Computed values

| formula | space group | case | experiment | functional | remark | result |
|---|---|---|---|---|---|---|
| lithium metaborate (LiBO2) | Cc | - | LiBO2 (P21/c): volume 9.26 Å³/atom (diffraction) | DFT-r2SCAN | - | atomic volume 9.5 Å³ per atom |
| HfPtNiIn | F-43m | - | - | PET-OMat-S (machine-learned potential) | - | atomic volume 16.9 Å³ per atom |
| MgRhSb | F-43m | - | - | DFT-HSE06 | without LO-TO splitting | highest-frequency Γ mode without LO–TO splitting 249 cm-1 |
| BaAu2In2 | I4/mmm | - | - | DFT-r2SCAN | - | mass per unit volume 9.637 g/cm3; average nearest-neighbor distance 2.977 Å; unit-cell parameter a 4.660 Å; unit-cell parameter c 12.08 Å; mean distance between the indium site and the 4 closest atoms 2.832 Å |
| BaMgTiSe4 | P4/nbm | - | - | DFT-PBEsol | - | ε(0) 8.2 |
| TiPtNi2 | P4/mmm | - | - | SOGGA | - | Debye temperature from elastic constants 461.6 K |
| ScAgPtZn | F-43m | - | - | DFT-r2SCAN | - | atomic volume 16.5 Å³ per atom |
| monoclinic Cu2SiS3 | Cc | +3% biaxial strain in the (001) plane | unstrained Cu2SiS3 (Cc): band gap 2.56 eV (powder) | DFT-PBEsol | - | theoretical band gap 1.05 eV |
| Eu3InO | Pm-3m | - | - | DFT-HSE06 | - | wavenumber of the lowest-lying optical phonon at the Brillouin zone centre (negative if imaginary) 62.94 cm-1 |
| ordered Mg0.5Hg0.5S | R-3m | - | - | MACE-MPA-0 (machine-learned potential) | without LO-TO splitting | highest-frequency Γ mode without LO–TO splitting 385 cm-1 |
| Ca2SnSe3 | P-3m1 | - | - | DFT (LDA) | - | average electron effective mass 0.21 mₑ |
| Pd2Ni3In3 | P-62m | - | - | DFT-PBEsol | - | wavenumber of the lowest-lying optical phonon at the Brillouin zone centre (negative if imaginary) 57.37 cm-1 |
| zirconium monosulfide (ZrS) | P4/nmm | (001)-plane biaxial strain: +1% | unstrained ZrS (P4/nmm): volume 19.88 Å³/atom (diffraction) | DFT-PBEsol | - | atomic volume 17.5 Å³ per atom |
| Mn2AsPSe8 | P-1 | - | - | HSEsol | - | maximum spin magnetic moment on a single atom 3.497 μB |
| MgLaMn2Al | F222 | - | - | DFT-PBEsol | doubtful | unit-cell parameter c 10.28 Å |
| La2YSn | P4/mmm | - | - | PET-OMAD-S (machine-learned potential) | - | ΔH_f -0.56 eV per atom |
| HfZrS2Te2 | Cm | - | - | r2SCAN+D3(BJ) | without LO-TO splitting | highest-frequency Γ mode without LO–TO splitting 308 cm-1 |
| NbReSeTe3 | P3m1 | - | - | rVV10 | doubtful: two programs disagree under rVV10 | net spin moment 0.04 Bohr magnetons per atom |
| Ba2Lu2O5 | P4/mmm | under 8 GPa | - | DFT-r2SCAN | - | wavenumber of the lowest-lying optical phonon at the Brillouin zone centre (negative if imaginary) 59.58 cm-1; average electronic part of the relative permittivity 4.140; n_∞ (orientational average) 2.035; double refraction (n_e − n_o) 0.045 |
| CdPb5Se6 | C2/m | - | - | DFT-r2SCAN | doubtful | average electronic part of the relative permittivity 15.31; n_∞ (orientational average) 3.913 |
| LaAgGa2Al | I-4m2 | - | - | PET-OMat-S (machine-learned potential) | without LO-TO splitting | highest-frequency Γ mode without LO–TO splitting 248 cm-1 |
| Mg2ClI3 | Pm | - | - | PET-OMAD-S+D3(BJ) (machine-learned potential) | - | maximum zone-centre vibrational frequency of the computational cell 289.2 cm-1 |
| RbNiSbF6 | P3 | - | - | PBEsol0 | - | atomic volume 17.0 Å³ per atom |
| TaAu | P4/nmm | uniaxially strained by -2.4% along [100] | - | DFT-PBEsol | without LO-TO splitting | highest-frequency Γ mode without LO–TO splitting 185 cm-1 |